Calculated properties

compound  system  theory  volume [Å³ per atom]  measured
chalcopyrite-type ZGP  uniaxially strained by +0.5% along [001]  optB88-vdW  20.9  unstrained ZnGeP2 (I-42d): volume = 20.05 Å³/atom (diffraction)